DFT (r2SCAN) predicts that Co7Mn (No. 225) has a largest atomic moment of 3.31 μB, a magnetisation of 2.07 T, a size of the spin polarisation at Fermi level of 57 % and a lead of parallel spins over the best other order of 123 meV per magnetic atom.

hybrid DFT (HSE06) gives Ga2Te6Zn3 (No. 5) a calculated band gap of 1.52 eV. In experiments on Ga2Te6Zn3 (alloy, F-43m), the band gap is 1.53 eV (300 K, handbook value).

DFT (r2SCAN) predicts that Ga4O8Si (No. 12) has a volume of 10.4 Å³ per atom.

the RPA on a reaction (on r2SCAN's orbitals) predicts that B2 MnRh has an energy to give off solid Mn by the RPA of 0.71 eV per Mn atom.